Computed values

r2SCAN+rVV10 run on hexagonal sodium phosphide (P6₃/mmc) finished: volume = 22.8 Å^3/atom; vs lab value: volume = 23.32 Å³/atom (165 K, diffraction)
r²SCAN run on SnZnO₂ (I4̄2d) finished: heat of formation = -1.17 eV/atom
r2SCAN+D3(BJ) run on rock-salt potassium bromide (Fm3̄m) finished: theoretical minimum vertical band gap = 5.167 eV; vs lab value: band gap = 7.6 eV
LDA run on NaCl-type strontium selenide, under uniaxial strain of -2.4% in the [110] direction, other dimensions fixed finished: harmonic average of the effective mass of holes over crystal directions = 0.376 m_e, energy relative to the unstrained structure = 5.069 meV atom⁻¹, uniaxial stress σ (positive in tension) = -2.405 GPa